Calculated properties

Task: estimate the DD-RSH-CAM result for a neutral oxygen vacancy (V<sub>O</sub>) (site 1 of 7) in lithium chromium pyrophosphate (P2<sub>1</sub>, monoclinic) (44-atom cell).
Answer: calculated widest gap near the Fermi level 5.554 eV, calculated gap between filled and empty levels 5.554 eV, net spin moment of the cell 12 μB and largest spin moment on one atom 2.690 μB

Q: What does PBEsol give for a (11-20) slab of hR6-calcium disilicide (3.9 Å film)?
A: The work function is 3.66 eV.

Q: What does r2SCAN+rVV10 give for hafnium-site ruthenium (Ru<sub>Hf</sub>) in scheelite hafnium germanate (1 in 4)?
A: The net spin moment of the cell is 2 μB and the largest spin moment on one atom is 1.341 μB.

Q: What does TM give for a (11-20) slab of Zn<sub>4</sub>CdSeTe<sub>4</sub> (R3m, rhombohedral) (8.6 Å film) (remark: doubtful: it includes the strain energy of another functional's geometry)?
A: The surface energy is 0.29 J/m².

Q: What does r2SCAN+D3(BJ) give for a nanosheet of Sn<sub>3</sub>ZrSe<sub>8</sub> (P2/m, monoclinic) (1 layer)?
A: The electron affinity is 5.89 eV.

Q: What does LAK give for Hf3Ta3Ir10 (P2/m) (remark: doubtful: it includes the strain energy of another functional's geometry)?
A: The energy of formation is -0.86 eV per atom.

Q: What does r²SCAN give for carbon-site germanium (Ge<sub>C</sub>) (site 1 of 3) in Zr<sub>6</sub>C<sub>5</sub> (C2/m, monoclinic) (1 in 15)?
A: The lattice constant a is 5.828 Å, the lattice constant b is 10.17 Å, the lattice constant c is 5.832 Å, the mean distance from the doped site to its 6 nearest neighbours is 2.530 Å and the change in volume per atom is 3.131 %.

Task: estimate the HSE12 result for a (11-20) slab of Zn<sub>2</sub>KCsAs<sub>2</sub> (P-3m1, trigonal) (4.2 Å film).
Answer: ionization potential 3.41 eV

Task: estimate the SevenNet-0 (machine-learned potential) result for nitrogen-site oxygen (O<sub>N</sub>) (site 2 of 3) in In<sub>6</sub>N<sub>3</sub>PAs<sub>2</sub> (Cm, monoclinic) (1 in 9).
Answer: substitution energy -2.65 eV

Q: What does PBEsol give for sulfur-site arsenic (As<sub>S</sub>) (next to 1 Ca and 5 Sr) in ordered Sr<sub>0.75</sub>Ca<sub>0.25</sub>S (Cmmm, orthorhombic) (1 in 16)?
A: The net spin moment of the cell is 1 μB and the largest spin moment on one atom is 0.513 μB.

Task: estimate the PET-OMat-S (machine-learned potential) result for a (010) slab of Ga<sub>2</sub>CuSc<sub>2</sub> (C2/m, monoclinic) (4.1 Å film).
Answer: surface energy 1.39 J/m²

Task: estimate the HISS result for tellurium-site selenium (Se<sub>Te</sub>) (7-fold site) in Au<sub>2</sub>CuTe<sub>4</sub> (C2/m, monoclinic) (1 in 16).
Answer: density of states within about 0.4 eV of the Fermi level 0.387 states/eV per atom

Task: estimate the SCAN+rVV10 result for indium-site lead (Pb<sub>In</sub>) in InPt<sub>3</sub> (C2/m, monoclinic) (1 in 8) (remark: doubtful: it includes the strain energy of another functional's geometry).
Answer: substitution energy 1.83 eV

Q: What does HSE06 give for carbon-site nitrogen (N<sub>C</sub>) (next to 6 Zr) in ordered Hf<sub>0.25</sub>Zr<sub>0.75</sub>C (R-3m, rhombohedral) (1 in 16)?
A: The substitution energy is -2.29 eV.

Task: estimate the HSE06 result for TaCu<sub>2</sub>LiSe<sub>3</sub>S (Cm, monoclinic).
Answer: mean electron mass 0.97 electron masses

Q: What does r²SCAN give for nitrogen-site carbon (C<sub>N</sub>) (next to 3 Nb and 3 Zr) in Nb<sub>3</sub>TaZr<sub>2</sub>N<sub>6</sub> (Pm, monoclinic) (1 in 12)?
A: The substitution energy is 1.54 eV.

Q: What does r2SCAN-L give for W substituting for Mn in Ta2MnSe4 (P-1) (1 in 4)?
A: The density of states within about 0.4 eV of the Fermi level is 0.363 states/eV per atom, the spin polarisation near the Fermi level is -1.25 %, the net spin moment of the cell is 3.384 μB and the largest spin moment on one atom is 4.032 μB.

Q: What does r²SCAN give for a (10-11) slab of Co<sub>2</sub>Sb<sub>3</sub> (R-3c, rhombohedral) (10.5 Å film)?
A: The density of states within about 0.2 eV of the Fermi level is 0.810 states/eV per atom.

Task: estimate the r²SCAN result for a (010) slab of NiPt<sub>5</sub> (Cmmm, orthorhombic) (11.6 Å film) (remark: doubtful).
Answer: work function 5.60 eV

Q: What does r2SCAN+SOC give for a (11-20) slab of Ta<sub>3</sub>AsP<sub>2</sub> (P-6m2, hexagonal) (8.3 Å film)?
A: The calculated band gap is 0.00 eV.

Task: estimate the BEEF-vdW result for a (10-11) slab of Al<sub>4</sub>Pt<sub>2</sub>Mn (R-3m, rhombohedral) (10.8 Å film).
Answer: density of states within about 0.2 eV of the Fermi level 0.509 states/eV per atom, spin polarisation near the Fermi level -53.08 % and largest spin moment on one atom 2.547 μB

Q: What does HSE06 give for GaIr<sub>2</sub>Ti (P4/mmm, tetragonal)?
A: The density of states within about 0.4 eV of the Fermi level is 0.285 states/eV per atom.

Q: What does CAM-B3LYP give for Ge<sub>6</sub>S<sub>3</sub>Se<sub>2</sub>Te (Cm, monoclinic)?
A: The calculated widest gap near the Fermi level is 2.950 eV and the calculated gap between filled and empty levels is 2.950 eV.

Task: estimate the HSE06 result for Sb substituting for Ga (site 1 of 2) in InGaAlP3 (Pm) (1 in 4).
Answer: calculated widest gap near the Fermi level 0.307 eV

Task: estimate the TM result for Sc<sub>3</sub>LuCS<sub>3</sub> (Amm2, orthorhombic) (remark: doubtful: it includes the strain energy of another functional's geometry).
Answer: energy of mixing from Sc4CS3 and Lu4CS3 in the Cmmm structure -3.217 meV/atom

Task: estimate the N12-SX result for a (100) slab of CuSrSeF (P4/nmm, tetragonal) (4.0 Å film).
Answer: calculated band gap 1.82 eV
As measured, CuSrSeF (P4/nmm) has a band gap of 2.8 eV (film, UV-vis-NIR optical transmission).

Q: What does PBEsol give for NbTi<sub>3</sub>Si<sub>2</sub> (Fmm2, orthorhombic)?
A: The calculated band gap is 0.00 eV.

Task: estimate the HSE06 result for Pt<sub>4</sub>Ti<sub>4</sub>Ge<sub>3</sub>Si (Cm, monoclinic).
Answer: calculated widest gap near the Fermi level 1.656 eV and calculated gap between filled and empty levels 1.656 eV

Task: estimate the r2SCAN+rVV10 result for a nanosheet of antimony sulfide (P2<sub>1</sub>/m, monoclinic) (1 layer).
Answer: electron affinity 3.94 eV

Task: estimate the r²SCAN result for L10 IrNb.
Answer: lattice constant a 2.861 Å and lattice constant c 3.869 Å
Experiment gives it a = 2.848, c = 3.863 Å (diffraction).

Q: What does r²SCAN give for a neutral gold vacancy (V<sub>Au</sub>) in Ag<sub>2</sub>Au<sub>3</sub>Sr (P6/mmm, hexagonal) (36-atom cell)?
A: The density of states within about 0.4 eV of the Fermi level is 0.349 states/eV per atom.

Task: estimate the r²SCAN result for a (110) slab of AlZnAgSc (F-43m, cubic) (9.1 Å film).
Answer: surface energy 1.22 J/m²